First-principles data

Task: estimate the DFT-HSE06 result for orthorhombic tridymite (SiO2) (C2221).
Answer: calculated band-gap energy 7.41 eV
As measured, SiO2 (phase not stated) has a band gap of 9.0 eV (indirect).

Q: What does mTASK give for Ge2Te5 (C2/m)?
A: The calculated band-gap energy is 0.84 eV.

Task: estimate the PBEsol+DMFT result for Ba3FeTa2O9 (P-3m1) ((0001)-plane biaxial strain: +3%).
Answer: calculated band-gap energy 1.60 eV

Q: What does DFT-r2SCAN give for Cu2ZnSi2 (C2/m) ((001)-plane biaxial strain: +1%)?
A: The calculated band-gap energy is 0.00 eV.

Q: What does DFT-PBEsol give for CoNiMn2 (P-6m2)?
A: The calculated band-gap energy is 0.00 eV.

Q: What does DFT-r2SCAN give for Nb2Mn2FeAl (Cmcm)?
A: The calculated band-gap energy is 0.00 eV.

Q: What does DFT-HSE06 give for LiZnInSe3 (Cm)?
A: The calculated band-gap energy is 2.33 eV.

Task: estimate the HISS result for TaSe5 (Cmcm) (at 4.5 GPa).
Answer: calculated band-gap energy 0.00 eV

Q: What does DFT-HSE06 give for Pt3Al (I4/mcm)?
A: The calculated band-gap energy is 0.00 eV.

Q: What does DFT-r2SCAN give for Sc2TaNbO8 (Pnc2) (at 12 gigapascals)?
A: The calculated band-gap energy is 3.52 eV.

Q: What does DFT-PBEsol give for U2CoC2 (I4/mmm)?
A: The calculated band-gap energy is 0.00 eV.

Q: What does DFT-r2SCAN give for thortveitite-type In2Si2O7 (-4.5% biaxial strain in (010), no Poisson relaxation)?
A: The calculated band-gap energy is 4.20 eV.

Task: estimate the DFT (LDA) result for In3Ga4AlAs8 (Pm) (-1% biaxial strain in the (010) plane).
Answer: calculated band-gap energy 0.00 eV

Q: What does DFT-HSE06 give for SbP3 (R3)?
A: The calculated band-gap energy is 1.38 eV.

Task: estimate the DFT-r2SCAN result for In2Ga2PSb3 (R3m).
Answer: calculated band-gap energy 0.00 eV

Task: estimate the HISS result for hexagonal SrNiO3 ([1-100] axis strained uniaxially by -1.5%).
Answer: calculated band-gap energy 3.70 eV

Q: What does WC give for Ba2ZnAg3Sn4 (P-4m2)?
A: The calculated band-gap energy is 0.00 eV.

Q: What does DFT-r2SCAN give for Sc3Au5 (P4/mmm)?
A: The calculated band-gap energy is 0.00 eV.

Task: estimate the DFT-r2SCAN result for PbCdS2 (I-42d) (using the PbZnS2 cell parameters).
Answer: calculated band-gap energy 1.60 eV

Q: What does PBEsol+D3 give for chalcopyrite AgAlS2 (I-42d) (+2% biaxial strain in the (100) plane)?
A: The calculated band-gap energy is 2.04 eV.
Measurements on unstrained AgAlS2 (I-42d) find a band gap of 3.13 eV (single crystal, room-temperature gap).

Q: What does r2SCANh give for SrCaO2 (R-3m) ((0001)-plane biaxial strain: +2%)?
A: The calculated band-gap energy is 4.68 eV.

Q: What does DFT-HSE06 give for BiV2F9 (P321)?
A: The calculated band-gap energy is 3.19 eV.

Task: estimate the OFR2 result for Ni3Au2AgSn2 (Amm2).
Answer: calculated band-gap energy 0.00 eV

Q: What does r2SCANh give for Y2ZnHfO6 (C2/m)?
A: The calculated band-gap energy is 5.13 eV.